1. KSbF6 (Fm-3m): r²SCAN (remark: without LO-TO splitting) top optical phonon 663 cm⁻¹
2. Pd3TeS3Se2 (P3m1), on the lattice of Pt3TeS3Se2: rVV10 density of states within about 0.2 eV of the Fermi level 0.419 states/eV per atom
3. SrAg2S2 (P-3m1): PBEsol lattice constant a 4.220 Å, lattice constant c 6.889 Å, density 5.743 g/cm³, mean distance to the nearest neighbour 2.671 Å
4. Mg5HgCdS7 (R3m): r²SCAN lowest optical phonon at the zone centre (negative if imaginary) 21.38 cm⁻¹, mean electronic relative permittivity 4.487, long-wavelength refractive index (mean over directions) 2.118
5. Al3SbAs2 (I-4m2): PBEsol theoretical smallest direct gap 1.115 eV
6. Sn2GeSi9 (P3m1): PBEsol+SOC (remark: doubtful: it includes the strain energy of another functional's geometry) energy of formation 0.11 eV per atom
7. ScSr2SbO6 (C2/m): GW (G0W0@HSE06) theoretical band gap 6.78 eV
8. Ti3MgC (Pm-3m), on the lattice of Ti3AlC: WC density of states within about 0.2 eV of the Fermi level 0.576 states/eV per atom
9. Bi2Ca2O7 (C2/m), on the lattice of Ca2V2O7: HSE06 theoretical smallest direct gap 2.248 eV
10. YHfGe (P4/nmm): PBEsol lowest optical phonon at the zone centre (negative if imaginary) 102.6 cm⁻¹, resistivity from phonons at 300 K (in the basal plane) 41.97 μΩ cm, resistivity from phonons at 300 K (along c) 157.9 μΩ cm, electron-phonon coupling constant λ 0.419, electrons' mean free path at 300 K 3.485 nm
11. Ca6Se3O2 (C2/m), -1% biaxial strain in the (001) plane: evGW@r2SCAN theoretical smallest direct gap 1.968 eV
12. ZnSrTeO5 (C2/c): HISS theoretical band gap 4.94 eV
13. K2O (P42/mnm): N12 mean electron mass 0.40 electron masses
14. SrO2 (Immm), at 2.5 GPa: PBEsol lowest optical phonon at the zone centre (negative if imaginary) 192.7 cm⁻¹
15. PbSi7C8 (R3m): PET-OMat-S+D3(BJ) (machine-learned potential) volume 11.1 Å³ per atom
16. BAs (P63/mmc): r2SCAN+SOC density of states within about 0.2 eV of the Fermi level 0.301 states/eV per atom, mean Fermi velocity 11.73 10⁵ m/s
17. MoTa2Si6 (C222): mBEEF density of states within about 0.2 eV of the Fermi level 0.288 states/eV per atom
18. SnCu2O2 (C2/c), on the lattice of Cu2PbO2: PBEsol theoretical smallest direct gap 0.956 eV
19. Xe (Pm-3n): r2SCAN+D3(BJ)-ATM+SOC theoretical band gap 6.37 eV [lab value: Xe (Fm-3m): band gap = 9.3 eV (6 K, Wannier fit to the exciton series in reflectivity)]
20. Al4Se3S3 (Cm), +1% uniaxial strain along [001], other dimensions held: optB86b-vdW theoretical band gap 1.53 eV
21. ZnMg4Se5 (R3m), +3% uniaxial strain along [1-100]: PBEsol (remark: without LO-TO splitting) top optical phonon 324 cm⁻¹
22. 3R-WS2: r2SCAN+D3(BJ) (remark: without LO-TO splitting) top optical phonon 438 cm⁻¹ [lab value: WS2 (P63/mmc): highest zone-centre phonon = 438.3 cm⁻¹ (powder, 300 K, infrared reflectance)]
23. PtLiCsF6 (P312): r²SCAN static permittivity 5.0
24. Sc4PAs3 (Cmmm), -3% uniaxial strain along [010]: r²SCAN density of states within about 0.2 eV of the Fermi level 0.111 states/eV per atom, energy relative to the unstrained cell 12.63 meV/atom, uniaxial stress, positive in tension -7.067 GPa
25. wurtzite GaP (P63mc), +1.5% biaxial strain in the (10-10) plane, other dimensions held: r2SCAN+D3(BJ)-ATM energy relative to the unstrained cell 6.126 meV/atom, mean in-plane stress, positive in tension 3.157 GPa
26. SnAu3Sr2 (R-3m): r²SCAN energy of formation -0.64 eV per atom
27. SnIr2MnSc2 (P-3m1): LDA (remark: doubtful: it includes the strain energy of another functional's geometry) energy of formation -0.51 eV per atom
28. Cs3Cl2Br (P-3m1): r2SCAN0 theoretical smallest direct gap 6.638 eV
29. RhIn6 (P4/mmm), on the lattice of NiIn6: LDA theoretical band gap 0.00 eV
30. NiRh3Ca2 (R-3m), -1% uniaxial strain along [1-100]: r²SCAN volume 16.8 Å³ per atom
31. Sr8BaAs6 (R-3): LDA theoretical band gap 0.49 eV
32. Rh3CoSi8 (Pm-3m): MS-B86bl density of states within about 0.4 eV of the Fermi level 0.310 states/eV per atom